[DFT-HSE06] Cd₃Mg₂Se₄Te₂Zn in No. 8: density = 4.824 g cm⁻³, average nearest-neighbor distance ⟨d_NN⟩ = 2.609 Å, unit cell dimension a = 22.70 Å, b lattice parameter = 4.353 Å, unit-cell parameter c = 7.550 Å, lattice angle β of the conventional cell = 109.4 degrees
[DFT-PBEsol] Ag₂InY in No. 225: density = 8.564 g cm⁻³, average nearest-neighbor distance ⟨d_NN⟩ = 2.978 Å, unit cell dimension a = 6.878 Å, average nearest-neighbor distance at the 8-coordinate Y site = 2.978 Å; vs observed: a = 6.914 Å (diffraction)
[DFT-r2SCAN] AlInSb₂ in No. 122: density = 4.971 g cm⁻³, average nearest-neighbor distance ⟨d_NN⟩ = 2.718 Å, unit cell dimension a = 6.367 Å, unit-cell parameter c = 12.70 Å, shortest distance between indium and a neighbouring atom = 2.834 Å
[DFT-r2SCAN] CCdZr₃ in No. 221: density = 6.951 g cm⁻³, average nearest-neighbor distance ⟨d_NN⟩ = 2.471 Å, unit cell dimension a = 4.565 Å, average nearest-neighbor distance at the 12-coordinate Cd site = 3.228 Å
[DFT-r2SCAN] Mg2PtAuGa in C2/c: density = 9.361 g cm⁻³, average nearest-neighbor distance ⟨d_NN⟩ = 2.606 Å, unit cell dimension a = 8.954 Å, b lattice parameter = 5.439 Å, unit-cell parameter c = 8.425 Å, lattice angle β of the conventional cell = 118.0 degrees
[DFT-r2SCAN] ScTiW₄ in No. 216: density = 12.94 g cm⁻³, average nearest-neighbor distance ⟨d_NN⟩ = 2.809 Å, unit cell dimension a = 7.520 Å, average nearest-neighbor distance at the 16-coordinate Ti site = 3.153 Å
[DFT-r2SCAN] B₂F₁₀LiNa₃ in No. 12: density = 2.414 g cm⁻³, average nearest-neighbor distance ⟨d_NN⟩ = 1.625 Å, unit cell dimension a = 13.21 Å, b lattice parameter = 5.768 Å, unit-cell parameter c = 5.602 Å, lattice angle β of the conventional cell = 112.0 degrees
[DFT-r2SCAN] Ti3Ta2NbMo3Al3 in Cmm2: density = 8.171 g cm⁻³, average nearest-neighbor distance ⟨d_NN⟩ = 2.746 Å, unit cell dimension a = 4.626 Å, b lattice parameter = 13.88 Å, unit-cell parameter c = 6.123 Å, mean nearest-neighbour (NN) distance of niobium for a coordination number of 14 = 2.965 Å
[DFT-PBEsol] AsAuCa in No. 186: density = 7.958 g cm⁻³, average nearest-neighbor distance ⟨d_NN⟩ = 2.735 Å, unit cell dimension a = 4.386 Å, unit-cell parameter c = 7.815 Å, average nearest-neighbor distance at the 3-coordinate As site = 2.542 Å
[DFT-r2SCAN] C₆MoSi₄V in No. 156: density = 4.185 g cm⁻³, average nearest-neighbor distance ⟨d_NN⟩ = 1.901 Å, unit cell dimension a = 3.094 Å, unit-cell parameter c = 15.85 Å, average nearest-neighbor distance at the 4-coordinate V site = 1.957 Å
[DFT-r2SCAN] double perovskite Ba₂O₆SbSc, +0.75% (001) biaxial strain: density = 6.359 g cm⁻³, average nearest-neighbor distance ⟨d_NN⟩ = 2.193 Å, min. O–1NN distance = 1.993 Å, longest O–X distance (X = first-shell neighbor) = 2.133 Å, perpendicular strain ε_⊥ along the (001) normal = -0.474 %; vs observed: unstrained Ba2O6SbSc (tetragonal): density = 6.54 g/cm³
[r2SCAN+D3(BJ)] S₂Se₂TaW in No. 187: density = 8.141 g cm⁻³, average nearest-neighbor distance ⟨d_NN⟩ = 2.498 Å, unit cell dimension a = 3.303 Å, unit-cell parameter c = 12.67 Å, average nearest-neighbor distance at the 6-coordinate Ta site = 2.560 Å
[DFT-r2SCAN] MoN₄Ti₂V in No. 187: density = 6.546 g cm⁻³, average nearest-neighbor distance ⟨d_NN⟩ = 2.117 Å, unit cell dimension a = 2.838 Å, unit-cell parameter c = 10.86 Å, average nearest-neighbor distance at the 6-coordinate V site = 2.086 Å
[DFT-r2SCAN] GaZn₃ in No. 166: density = 7.263 g cm⁻³, average nearest-neighbor distance ⟨d_NN⟩ = 2.661 Å, unit cell dimension a = 2.897 Å, unit-cell parameter c = 25.09 Å, average nearest-neighbor distance at the 12-coordinate Ga site = 2.804 Å
[DFT-r2SCAN] BeCdO₄Zn₂ in No. 160: density = 5.727 g cm⁻³, average nearest-neighbor distance ⟨d_NN⟩ = 1.861 Å, unit cell dimension a = 3.135 Å, unit-cell parameter c = 32.31 Å, average nearest-neighbor distance at the 4-coordinate O site = 1.965 Å
[DFT-r2SCAN] C₅Ti₂W₃ in No. 38: density = 11.14 g cm⁻³, average nearest-neighbor distance ⟨d_NN⟩ = 2.181 Å, unit cell dimension a = 2.795 Å, b lattice parameter = 14.75 Å, unit-cell parameter c = 5.117 Å, average nearest-neighbor distance at the 6-coordinate Ti site = 2.236 Å
[DFT-HSE06] AgIn2AlF6 in Fm-3m: density = 5.024 g cm⁻³, average nearest-neighbor distance ⟨d_NN⟩ = 2.131 Å, unit cell dimension a = 8.584 Å, mean nearest-neighbour (NN) distance of indium for a coordination number of 12 = 3.053 Å
[DFT-r2SCAN] TaCr2N in Cmmm: density = 10.73 g cm⁻³, average nearest-neighbor distance ⟨d_NN⟩ = 1.985 Å, unit cell dimension a = 4.290 Å, b lattice parameter = 7.532 Å, unit-cell parameter c = 2.865 Å, average nearest-neighbor distance at the 2-coordinate Cr site = 1.932 Å
[DFT-PBEsol] CuLa₂Sr in No. 99: density = 5.767 g cm⁻³, average nearest-neighbor distance ⟨d_NN⟩ = 3.224 Å, unit cell dimension a = 3.678 Å, unit-cell parameter c = 9.132 Å, average nearest-neighbor distance at the 8-coordinate Cu site = 3.151 Å
[DFT-PBEsol] SSe₄SnZn₄ in No. 160: density = 6.305 g cm⁻³, average nearest-neighbor distance ⟨d_NN⟩ = 2.634 Å, unit cell dimension a = 3.782 Å, unit-cell parameter c = 46.45 Å, average nearest-neighbor distance at the 6-coordinate Zn site = 2.640 Å
[DFT-r2SCAN] In3AlPN3 in P3m1: density = 5.556 g cm⁻³, average nearest-neighbor distance ⟨d_NN⟩ = 2.112 Å, unit cell dimension a = 3.619 Å, unit-cell parameter c = 11.71 Å, average nearest-neighbor distance at the 4-coordinate N site = 2.163 Å
[DFT-r2SCAN] C₄VW₃ in No. 187: density = 13.31 g cm⁻³, average nearest-neighbor distance ⟨d_NN⟩ = 2.170 Å, unit cell dimension a = 2.899 Å, unit-cell parameter c = 11.15 Å, average nearest-neighbor distance at the 6-coordinate V site = 2.147 Å
[DFT-r2SCAN] Ag₄Cl₅Li in No. 87: density = 4.955 g cm⁻³, average nearest-neighbor distance ⟨d_NN⟩ = 2.663 Å, unit cell dimension a = 8.679 Å, unit-cell parameter c = 5.479 Å, first-shell ⟨d⟩ at the Cl site = 2.682 Å
[DFT-r2SCAN] CaLa2Ru in R-3m: density = 4.819 g cm⁻³, average nearest-neighbor distance ⟨d_NN⟩ = 3.142 Å, unit cell dimension a = 4.109 Å, unit-cell parameter c = 29.61 Å, average nearest-neighbor distance at the 6-coordinate Ru site = 2.820 Å